Computed values

YHBrI (P63mc), at p = 3 GPa by vdW-DF-cx -> mean atomic volume 22 Å³ per atom
SnPb2O4 (P1), (001) plane strained biaxially by +4.5% by rVV10 -> mean atomic volume 19 Å³ per atom
CaGeTeSe (P2/m) by DFT (r2SCAN) -> mean atomic volume 27 Å³ per atom
CF5NS2 (P-1) by HSE06+D3(BJ) -> mean atomic volume 16 Å³ per atom; vs observed: volume 15.72 Å³/atom (diffraction)
Pd8Te (I4/mmm), uniaxial [001] strain of +1% by DFT (r2SCAN) -> mean atomic volume 16 Å³ per atom
Nb4CuAl (I422) by r²SCAN-L -> mean atomic volume 17 Å³ per atom
chalcopyrite MgSnAs2 (I-42d) by DFT-PBEsol -> mean atomic volume 28 Å³ per atom
ordered Sc0.625Al0.375N (Immm) by PET-OMAD-S (machine-learned potential) -> mean atomic volume 10 Å³ per atom
MgY2Al (Fm-3m) by OFR2 -> mean atomic volume 24 Å³ per atom
TaAl4 (R-3m) by r²SCAN+SOC -> mean atomic volume 17 Å³ per atom
B3N2P (Imm2), +3.6% biaxial strain in the (100) plane by DFT-PBEsol -> mean atomic volume 8 Å³ per atom
TaTiSi2C4 (P3m1) by PET-OMAD-S (machine-learned potential) -> mean atomic volume 12 Å³ per atom
ordered Cd0.5Hg0.5Se (R3m) by PET-MAD-S 1.6 (machine-learned potential) -> mean atomic volume 29 Å³ per atom
CsPbInCl6 (P312), uniaxial [11-20] strain of -1.6% by hybrid DFT (HSE06) -> mean atomic volume 38 Å³ per atom
Cd2ZnS2Te (P3m1) by DFT-PBEsol -> mean atomic volume 26 Å³ per atom
Lu2Mg (P63/mmc) by SG4 -> mean atomic volume 26 Å³ per atom
Mg2LaZn2 (I4/mmm) by DFT (LDA) -> mean atomic volume 22 Å³ per atom
B1 ZnTe by AM05 -> mean atomic volume 23 Å³ per atom; vs observed: ZnTe (F-43m): volume 28.22 Å³/atom (diffraction)
PdIn2 (Fm-3m) by DFT (LDA) -> mean atomic volume 21 Å³ per atom
SiO2 (I-4) by hybrid DFT (HSE06) -> mean atomic volume 16 Å³ per atom; vs observed: SiO2 (P3221): volume 12.58 Å³/atom (298 K, diffraction)
zinc-blende AlAs, (111) plane strained biaxially by -2% by GFN1-xTB (tight binding) -> mean atomic volume 21 Å³ per atom; vs observed: unstrained AlAs (F-43m): volume 22.67 Å³/atom (diffraction)
Sn3S4Te2 (P-3m1) by r²SCAN+rVV10 -> mean atomic volume 26 Å³ per atom
ordered PtS0.75Se1.25 (P3m1), (0001) plane strained biaxially by +1% by HSE06+D3(BJ) (remark: doubtful: it relaxed to a cell whose proportions differ from the given one's by over 8%) -> mean atomic volume 18 Å³ per atom
wurtzite AlN (P63mc) by WC -> mean atomic volume 11 Å³ per atom; vs observed: volume 10.43 Å³/atom (diffraction)
TaHf2Mo3Al2 (C2) by DFT-PBEsol -> mean atomic volume 17 Å³ per atom
CaZn3O4 (P-4m2) by DFT (LDA) -> mean atomic volume 12 Å³ per atom
LaPd4Cu (Cmmm) by r²SCAN+SOC -> mean atomic volume 18 Å³ per atom
Ru2CoAl4 (R-3m), uniaxial [11-20] strain of -2% by DFT-PBEsol -> mean atomic volume 14 Å³ per atom
Fe6IrRh2Au3 (C2/m) by hybrid DFT (HSE06) -> mean atomic volume 14 Å³ per atom
MgF2 (Pa-3), at p = 4 GPa by DFT (LDA) -> mean atomic volume 9 Å³ per atom; vs observed: MgF2 (P42/mnm) at ambient pressure: volume 10.87 Å³/atom (diffraction)
Y2In2Se (C2/m) by HISS -> mean atomic volume 26 Å³ per atom
BiSeO (I4/mmm) by DFT (LDA) -> mean atomic volume 20 Å³ per atom